DFT results

GaAl2Sb3(11-20) slab (P3m1, no. 156), slab thickness = 4.4 Å; HSE06@PBE; computed smallest direct gap: 1.935 eV
ScCdInO4 (R3m, no. 160); DFT (PBE); computed smallest direct gap: 1.233 eV
indium(III) nitride, thin film exposing the (10-10) face, around 12 Å in thickness; HSE06@PBE; computed smallest direct gap: 0.701 eV
β-cristobalite SiO2 (I-42d), (110) surface, 8.9 Å film; PBE0@PBE; computed smallest direct gap: 6.295 eV; vs measured: bulk SiO2 (P42/mnm): optical gap = 8.75 eV (single crystal, 290 K, optical absorption threshold)
cesium hexafluoroniobate(11-20) slab (R-3, no. 148), slab thickness = 12.0 Å; rSCAN; computed smallest direct gap: 5.966 eV
PbSnSeTe(11-20) slab (R3m, no. 160), slab thickness = 8.8 Å; HSEsol; computed smallest direct gap: 1.209 eV
MgZnO2 (Pmc2_1, no. 26); DFT (PBE); computed smallest direct gap: 2.028 eV; vs measured: MgZnO2 (alloy, P63mc): band gap = 4.5 eV (film)
diamond cubic Si (Fd-3m), (111) surface, 12.6 Å film, hydrogen-capped; HSE06@PBE; computed smallest direct gap: 2.428 eV; vs measured: bulk Si (diamond, Fd-3m): smallest direct gap = 3.4 eV (approximate)
PdPtCl4 (Pc), sheet, 2 layers; HSE06@PBE; computed smallest direct gap: 2.499 eV
SbOBr (P4/nmm); PBE+D3(BJ); computed smallest direct gap: 1.988 eV
Pb5S3Se2(010) slab (Immm, no. 71), slab thickness = 9.2 Å; DFT (PBEsol); computed smallest direct gap: 0.864 eV
aluminum nitride(110) slab (Fm-3m, no. 225), slab thickness = 7.2 Å; hybrid DFT (HSE06); computed smallest direct gap: 1.910 eV; vs measured: AlN (F-43m): smallest direct gap = 5.93 eV (film, spectroscopic ellipsometry)
CsLuS2 (R-3m); DFT (PBEsol); computed smallest direct gap: 2.613 eV
GaAlNAs(11-20) slab (R3m, no. 160), slab thickness = 5.3 Å; DFT-LDA; computed smallest direct gap: 0.525 eV
LaAgO2 (R-3m, no. 166); HSE06@PBE; computed smallest direct gap: 4.427 eV
Pb2MgSeTe2(110) slab (I4mm, no. 107), slab thickness = 6.3 Å; HSE06@PBE; computed smallest direct gap: 2.064 eV
Cd2SeTe(11-20) slab (P3m1, no. 156), slab thickness = 4.5 Å; DFT (PBEsol); computed smallest direct gap: 2.197 eV
marcasite-type iron diphosphide(010) slab (Pnnm, no. 58), slab thickness = 16.9 Å; PW91 (remark: doubtful: the gap is so narrow that the bands may be crossed or inverted); computed smallest direct gap: 0.293 eV
CuPt-ordered InGaP2(11-20) slab (R3m, no. 160), slab thickness = 4.0 Å; DFT-LDA; computed smallest direct gap: 0.754 eV; vs measured: bulk Ga0.5In0.5P (CuPt-ordered, R3m): band gap = 1.85 eV (298 K, ordered alloy, smallest gap observed)
Hf3ZrSe8 (C2/m, no. 12), atomically thin sheet, 1 ML; r2SCAN+D3(BJ); computed smallest direct gap: 0.935 eV
Zn5S3Se2(11-20) slab (R3m, no. 160), slab thickness = 5.8 Å; DFT-LDA; computed smallest direct gap: 2.781 eV
WMoSe2Te2 (Pm, no. 6), atomically thin sheet, 1 ML; PBE0@PBE; computed smallest direct gap: 2.397 eV
Li6TeO6 (R-3), (10-11) surface, 15.0 Å film; DFT (PBE); computed smallest direct gap: 2.693 eV
gallium(III) nitride, thin film exposing the (110) face, around 8 Å in thickness; DFT (r2SCAN); computed smallest direct gap: 2.226 eV
3C-SiC (F-43m); GLLB-SC; computed smallest direct gap: 5.593 eV; vs measured: smallest direct gap = 6.0 eV (3C, 298 K)
Pb2SSe (R-3m), (11-20) surface, 4.3 Å film; DFT (PBE); computed smallest direct gap: 1.857 eV; vs measured: bulk PbS0.5Se0.5 (alloy, Fm-3m): band gap = 0.33 eV (300 K)
r-boron nitride, atomically thin sheet, 3L; DFT-LDA; computed smallest direct gap: 4.277 eV; vs measured: BN (hexagonal (layered), P63/mmc): smallest direct gap = 6.42 eV (film, 300 K, photocurrent excitation spectroscopy)
SnGeO4(100) slab (Cmmm, no. 65), slab thickness = 12.9 Å; DFT (PBEsol); computed smallest direct gap: 0.849 eV
zincblende magnesium telluride(110) slab, slab thickness = 6.9 Å; DFT-LDA; computed smallest direct gap: 2.308 eV; vs measured: bulk MgTe (F-43m): band gap = 3.67 eV (2 K)
AgSbBr4 (P2/m, no. 10), atomically thin sheet, 1 ML; PBE0@PBE; computed smallest direct gap: 3.450 eV
GaVS4 (Cmcm), (110) surface, 5.6 Å film; DFT (PBEsol); computed smallest direct gap: 0.893 eV
MgZn3S4(11-20) slab (P3m1, no. 156), slab thickness = 5.7 Å; RPBE; computed smallest direct gap: 3.412 eV; vs measured: Zn0.75Mg0.25S (alloy, P63mc): band gap = 3.95 eV (film, 300 K, optical transmission)